DFT results

rSCAN gives a (110)-oriented surface of Na₂BrF (space group P4/mmm, no. 123) (14.0 Å thin film) an ionization potential of 6.9 eV. PBE+D3 gives a (110)-oriented surface of zinc-blende cadmium monoxide (9.0 Å thin film) an electron affinity χ of 5.1 eV. PBEsol+D3(BJ) gives a (100)-oriented surface of ordered GaP₀.₄As₀.₆ (space group Imm2, no. 44) (5.9 Å thin film) (remark: doubtful: it includes the strain energy of another functional's geometry) a surface energy σ of 1.1 J/m². SCAN predicts that ordered Hf₀.₂₅Ti₀.₇₅Si (space group Pm, no. 6) has an average DOS within approximately ±0.4 eV of the Fermi level of 0.352 states/eV per atom. PBE gives C40 TaSi2 (space group P6422) an a-axis lattice constant of 4.808 Å, a unit-cell parameter c of 6.595 Å, a calculated density of 8.948 g/cm^3, an avg. NN distance rNN of 2.583 Å and a separation of the closest pair of atoms of 2.566 Å. Experiment gives it a = 4.77, c = 6.55 Å (C40) and a density of 9.1 g/cm³ (ceramic, 298 K). MACE-MPA-0 (machine-learned potential) gives neutral interstitial O in titanium monoboride (space group Pnma, no. 62) (32-atom host supercell, Ti-rich regime) an energy of formation of -2.3 eV. r2SCAN gives Be4TiV (space group F-43m) an average DOS within approximately ±0.4 eV of the Fermi level of 0.367 states/eV per atom, a spin polarization ratio near the Fermi energy of -49.22 % and a maximum local spin moment of 1.739 Bohr magnetons. PBE predicts that a (101)-oriented surface of LaMn₂Si₂ (space group I4/mmm, no. 139) (11.3 Å thin film) has an average DOS within approximately ±0.2 eV of the Fermi level of 0.771 states/eV per atom, a spin polarization ratio near the Fermi energy of -13.62 % and a maximum local spin moment of 2.793 Bohr magnetons. PBE predicts that a (010)-oriented surface of ordered RuP₀.₅As₀.₅ (space group Pmc2₁, no. 26) (19.4 Å thin film) has a work function φ of 4.2 eV. PBE+D3 predicts that a 2D slab of BiSbSeTe₂ (space group Pm, no. 6) (2L) has a calculated direct band gap of 0.554 eV. PBE gives a (112̄0)-oriented surface of CdNiSe₂ (space group R3m, no. 160) (4.1 Å thin film) an avg. NN distance rNN of 2.351 Å, a z_max − z_min of the slab's atomic positions of 3.204 Å and a separation of the closest pair of atoms of 2.249 Å. HSE06 gives In₃GaSb₂P₂ (space group Amm2, no. 38) (remark: doubtful: it includes the strain energy of another functional's geometry) a mixing energy relative to In₃GaSb₄ and In₃GaP₄ in the Amm2 structure of 60.12 meV/atom. LDA predicts that SnPb₃Se₄ (space group Pm3̄m, no. 221) has a formation energy of -0.5 eV per atom. HSE06 gives a (100)-oriented surface of LiP₅ (space group Pna2₁, no. 33) (10.5 Å thin film) a calculated band gap Eg of 1.3 eV. PBEsol gives N substituting for O in Zn2HfO4 (space group I41/amd) (1 in 16) a maximum local spin moment of 0.344 Bohr magnetons. LDA predicts that neutral interstitial H in Sn₂Ge₅Si₅ (space group Pm, no. 6) (24-atom supercell, referenced to the pure elements) (remark: doubtful) has an energy of formation of 1.1 eV. HSE06 predicts that YScSi₂O₇ (space group C2, no. 5) (remark: doubtful: it includes the strain energy of another functional's geometry) has a mixing energy relative to Sc₂Si₂O₇ and Y₂Si₂O₇ in the C2/m structure of 0.599 meV/atom. HSE06@PBE gives a sheet of SnS2 an electron affinity χ of 4.9 eV. r2SCAN+D3(BJ) predicts that a 2D slab of ordered Sn₀.₅Ge₀.₅S₂ (space group P2/m, no. 10) (2L) has an electron affinity χ of 5.7 eV. r2SCAN+D3(BJ) gives a 2D slab of SnGeTe₃Se a work function φ of 5.3 eV. r2SCAN gives neutral interstitial H in Rb₃CuO₂ (space group P2₁/c, no. 14) (24-atom supercell) a total spin moment ms of the cell of 0.999 Bohr magnetons and a maximum local spin moment of 0.061 Bohr magnetons. LDA predicts that a (112̄0)-oriented surface of In₂GaP₂As (space group P3m1, no. 156) (8.2 Å thin film) has an ionization potential of 5.3 eV. PBE predicts that the (110) surface of zinc-blende GaSb (space group F-43m) (4.4 Å film) has an avg. NN distance rNN of 2.647 Å, a z_max − z_min of the slab's atomic positions of 2.789 Å and a separation of the closest pair of atoms of 2.647 Å. PBE+D3 predicts that a (101̄0)-oriented surface of potassium bismuth disulfide (space group R3̄m, no. 166) (7.2 Å thin film) (remark: doubtful: the gap is so narrow that the bands may be crossed or inverted) has a calculated band gap Eg of 0.1 eV. Experimentally, bulk KBiS2 (R-3m) has a band gap of 1.55 eV (powder, diffuse reflectance). LDA gives a (110)-oriented surface of B19 MoIr (10.6 Å thin film) a work function φ of 4.8 eV. rev-vdW-DF2 predicts that a 2D slab of 2H-WSSe (space group P6₃mc, no. 186) (1 layer thick) (remark: doubtful) has an ionization potential of 6.0 eV. EAM (force field) predicts that a (112̄0)-oriented surface of CoNiCu (space group P3m1, no. 156) (5.0 Å thin film) has a surface energy σ of 2.0 J/m². PBE predicts that a (101̄0)-oriented surface of carborundum (space group P6₃/mmc, no. 194) (12.4 Å thin film) (remark: doubtful: it includes the strain energy of another functional's geometry) has a surface energy σ of 3.0 J/m². In the lab, SiC (hexagonal, P63mc) shows a mean surface energy of 3 J/m². r2SCAN predicts that CsRb₃As₄O₈ (space group Pm, no. 6) has a calculated density of 4.122 g/cm^3, an avg. NN distance rNN of 2.034 Å, an a-axis lattice constant of 7.532 Å, a lattice constant b of 5.521 Å, a unit-cell parameter c of 7.919 Å and a lattice angle β of the conventional cell of 91.87 degrees. PBE predicts that S substituting for P in TiAgZn3P4 (space group P-43m) (1 in 16) (remark: doubtful) has an average DOS within approximately ±0.4 eV of the Fermi level of 0.315 states/eV per atom. r2SCAN predicts that a Sb atom occupying a Se lattice site in ordered CdSe₀.₅Te₀.₅ (space group R3m, no. 160) (1 in every 7 substituted) has a total spin moment ms of the cell of 1 Bohr magnetons and a maximum local spin moment of 0.229 Bohr magnetons. PBE gives a (111)-oriented surface of fcc nickel (22.3 Å thin film) an average DOS within approximately ±0.2 eV of the Fermi level of 1.757 states/eV per atom, a spin polarization ratio near the Fermi energy of -80.30 % and a maximum local spin moment of 0.670 Bohr magnetons.